Computed values

Task: estimate the LDA result for the (010) Ti6C5N surface (C2/m, #12) (4.5 Å thin film).
Answer: workfunction 4.34 eV

Task: estimate the LDA result for a sheet of CuSnO2 (P4mm) (4 layers) (remark: doubtful).
Answer: workfunction 5.51 eV

Task: estimate the r2SCAN+rVV10 result for a film with its surfaces parallel to the (110) planes of RuNiSi2 (thickness: approx. 8 Å).
Answer: workfunction 4.81 eV

Q: What does PBEsol give for the (111) bcc Fe surface (Im-3m, #229) (5.6 Å thin film)?
A: The workfunction is 4.11 eV.
Measurements on it find a work function of 4.81 eV ((111) face).